DFT results

1. MoO3 [P212121]: HSE06 hybrid DFT calculated minimum direct energy gap 3.77 eV [lab value: MoO3 (orthorhombic alpha-MoO3, Pnma): smallest direct gap 3.2 eV (nanostructure, diffuse reflectance spectroscopy)]
2. O₃₃Sn₈W₈ [#1]: r²SCAN+U shear modulus 41 GPa, elastic modulus (E) 104 GPa
3. aluminium tantalate [#109]: r²SCAN+rVV10 shear modulus 130 GPa, elastic modulus (E) 330 GPa
4. PbS [P4/ncc]: r²SCANh volume per atom 27.5 Å³/atom [lab value: PbS (Fm-3m): volume 25.86 Å³/atom (120 K, diffraction)]
5. MnCo2Al4 [R-3m], (0001) surface: RPBE hydrogen adsorption energy calculated with the RPBE functional -0.45 eV
6. wurtz-stannite CdGeLi₂O₄, start: r²SCAN: G0W0@r²SCAN lowest direct r2SCAN+G0W0 bandgap 5.24 eV, difference between the direct and fundamental band gaps (G0W0 from r2SCAN) 0.18 eV
7. Si₂Ti₃(111) surface [#127]: r2SCAN meta-GGA work function 4.24 eV
8. RuSbSr [#129]: r²SCAN+rVV10 heat of formation -0.57 eV atom⁻¹
9. TiTaC2 [I41/amd]: revTPSS total magnetic moment per atom 0.00 μB/atom
10. wurtzite zinc(II) oxide(101̄0) surface: r2SCAN meta-GGA electron affinity (semilocal DFT) 4.93 eV, E_vac − E_VBM (semilocal DFT) 6.17 eV [lab value: electron affinity 4.6 eV ((10-10) face), ionisation energy 7.82 eV ((10-10) face)]
11. PbCu12Be5Ge6Se24 [C2]: r2SCAN meta-GGA volume per atom 21.0 Å³/atom
12. Li₃Se₄Si [#2]: HSE06 hybrid DFT calculated minimum direct energy gap 3.11 eV, calculated electronic band gap Eg with SOC included 2.96 eV
13. Al₂Cu₂Fe [#139]: r2SCAN meta-GGA heat of formation -0.22 eV atom⁻¹
14. CuIn₂Pt₂SbZr₃(010) surface [#38]: r2SCAN meta-GGA specific surface energy 1.28 J/m²
15. F₇GaZn₂ [#2]: r2SCAN meta-GGA volume per atom 11.3 Å³/atom
16. Al₆CoGe₂ [#189]: r2SCAN meta-GGA shear modulus 57 GPa, elastic modulus (E) 142 GPa
17. LiMgOF [P4/mmm]: r2SCAN meta-GGA bulk modulus B 105 GPa
18. Bi₃SbSe₆ [#11]: G0W0@r²SCAN (with r²SCAN's spin-orbit coupling added) calculated Eg^dir (G0W0+SOC) 1.07 eV, calculated Eg,dir − Eg (G0W0+SOC) 0.05 eV
19. Se₄Te₂W₃ [#8]: HSE06 hybrid DFT calculated bandgap 1.50 eV
20. Co2MnSb [Cmcm]: r2SCAN meta-GGA total magnetic moment per atom 1.84 μB/atom
21. AlGa₂InO₆ [#33]: r2SCAN meta-GGA calculated minimum direct energy gap 3.12 eV
22. Au₂BaO₄ [#88]: r2SCAN meta-GGA volume per atom 15.4 Å³/atom [lab value: volume 15.14 Å³/atom (diffraction)]
23. Li₅N₃Zn₂ [#166], gap: HSE06, wavelength: 589, thickness: 500: r²SCAN with independent particles and HSE06's gap, at long wavelengths long-wavelength refractive index (IPA) 2.37, long-wavelength birefringence in the independent-particle approximation 0.341
24. Ca₂₄HgO₃₂Sn₃ [#221]: r²SCANh calculated electronic band gap Eg with SOC included 1.98 eV, theoretical density 3.92 g/cm³, signed distance to the hull of all other phases (positive above) 38 meV atom⁻¹